Simulation summary

Si5CGe4 [No. 119], (001)-plane biaxial strain: +2% by vdW-DF-C09 => calculated band gap 0.00 eV
open-framework Si (Si24) by HSE06 => calculated band gap 1.09 eV; vs lab value: band gap 1.3 eV (Si24, orthorhombic, direct, approximate value)
Cu2Ti3TeP6O24 [No. 146], (0001)-plane biaxial strain: -1.5% by PBE0+D3(BJ) => calculated band gap 2.90 eV
NaHF2 [No. 166], uniaxial [0001] strain of -1.2% by HSE06@PBE => calculated band gap 9.07 eV
SnPtS4 [No. 10] by HSE06 => calculated band gap 1.74 eV
Mg10TlIn [No. 5] by PBEsol => calculated band gap 0.00 eV
MgMn2O4 [No. 227] by LDA => calculated band gap 0.00 eV
In2AlP2As [No. 156] by HSE06 => calculated band gap 1.34 eV
ZnO [No. 216], strained +1.8% in shear between [001] and [110] by GW (G0W0 from PBE) => calculated band gap 1.80 eV; vs lab value: unstrained ZnO (zinc blende, F-43m): band gap 3.27 eV
GaAl5As6 [No. 25], uniaxial [010] strain of +2%, laterally clamped by PBE0@PBE => calculated band gap 2.63 eV
LaAuAl3 [I4mm] by r2SCAN => calculated band gap 0.00 eV; vs lab value: band gap 0 eV (a metal, no gap)
Zr3TiO8 [No. 115] by PBEsol => calculated band gap 2.29 eV
Sc2InAlN4 [No. 166], (0001)-plane biaxial strain: -1.2% by LDA (VWN) => calculated band gap 1.26 eV
rhombohedral Sb, at p = 4.5 GPa by revTPSS => calculated band gap 0.00 eV; vs lab value: Sb (amorphous) at ambient pressure: band gap 0.1 eV
In3GaAl2N6 [No. 156], +1.5% equibiaxial strain in (10-10), other strain components zero by revTPSS (remark: doubtful: the gap is so narrow that the bands may be crossed or inverted) => calculated band gap 0.08 eV
PtBiSb [R3], -1.5% biaxial strain in the (0001) plane by LDA => calculated band gap 0.00 eV
Ge2SSe [No. 31], strained +1.2% in shear between [100] and [001] by LDA => calculated band gap 0.56 eV; vs lab value: unstrained Ge2SSe (alloy, Pnma): band gap 1.28 eV (optical absorption)
CsAuCuCl3 [No. 40], uniaxial [100] strain of +1.6% by HSE06+D3(BJ)-ATM => calculated band gap 2.43 eV
trigonal Se [P3221] by HSE06@PBE => calculated band gap 1.68 eV; vs lab value: band gap 1.8 eV (grey (trigonal))
SiGe7 [No. 215], (001)-plane biaxial strain: -1.5% by PBE (remark: doubtful: the gap is so narrow that the bands may be crossed or inverted) => calculated band gap 0.09 eV
TaNb3As2P2 [No. 25] by PBE => calculated band gap 0.00 eV
ferroelectric LiNbO3 [No. 161], initial symmetry R3c by PBEsol => calculated band gap 3.47 eV; vs lab value: band gap 4.0 eV (trigonal)
Ag2CuSn [No. 11], (100)-plane biaxial strain: +1.5% by LDA => calculated band gap 0.00 eV
1T-PtS2, (0001)-plane biaxial strain: -3.6% by r2SCAN => calculated band gap 1.00 eV; vs lab value: unstrained PtS2 (P-3m1): band gap 0.7 eV (powder, quoted from Hulliger)